Computed values

r2SCAN meta-GGA predicts that Ag3SBr (R3) has a volume of 22 Å³ per atom.
rev-vdW-DF2 gives ordered Sn0.25Si0.75C (Pmm2) a volume of 15 Å³ per atom.
Stillinger-Weber (force field) predicts that CdZnSSe (P3m1) (under biaxial strain of +2% in the (0001) plane) has a volume of 24 Å³ per atom.
PET-OMAD-S (machine-learned potential) predicts that Ba3Cd2Bi3 (P-4m2) has a volume of 37 Å³ per atom.
DFT (PBE) predicts that HfZrTi2N4 (Fmmm) has a volume of 11 Å³ per atom.
PET-OMAD-S (machine-learned potential) gives RuRh (C2) (8 GPa) a volume of 13 Å³ per atom.
Experimentally, CaLi2 (P63/mmc) has a volume of 28.97 Å³/atom (diffraction). PET-OMat-S (machine-learned potential) predicts that C14 Laves phase CaLi2 (P6_3/mmc) has a volume of 28 Å³ per atom.
Experimentally, Sn (Fd-3m) at ambient pressure has a volume of 34.19 Å³/atom (diffraction). DFT-LDA gives α-tin (Fd-3m) (6 GPa) a volume of 31 Å³ per atom.
In experiments on unstrained ErNiSb (F-43m), the volume is 20.55 Å³/atom (diffraction). PET-OMat-S (machine-learned potential) gives half-Heusler ErNiSb (F-43m) (under biaxial strain of -0.75% in the (001) plane) a volume of 21 Å³ per atom.
MACE-MPA-0 (machine-learned potential) predicts that HfZr2NbO8 (P-4m2) (under biaxial strain of -1% in the (110) plane) has a volume of 11 Å³ per atom.
PET-OMAD-S+D3(BJ) (machine-learned potential) predicts that SrBaHf2O6 (P4/mmm) has a volume of 14 Å³ per atom.
In the lab, C (P63/mmc) shows a volume of 5.66 Å³/atom (diffraction). PET-MAD-S 1.6+D3(BJ) (machine-learned potential) predicts that hexagonal diamond (carbon) has a volume of 6 Å³ per atom.
DFT (PBEsol) predicts that Au2In3Sn (R3m) (ε_[1-100] = +1.5%, uniaxial) has a volume of 24 Å³ per atom.
DFT-LDA gives Sn3PbO4 (Cm) a volume of 17 Å³ per atom.
PBE+U predicts that Eu12Rh5Sb (Immm) has a volume of 31 Å³ per atom.
As measured, TiPdGe (P-62m) has a volume of 15.52 Å³/atom (293 K, diffraction). PET-OMAD-S (machine-learned potential) predicts that TiPdGe (P4/nmm) has a volume of 15 Å³ per atom.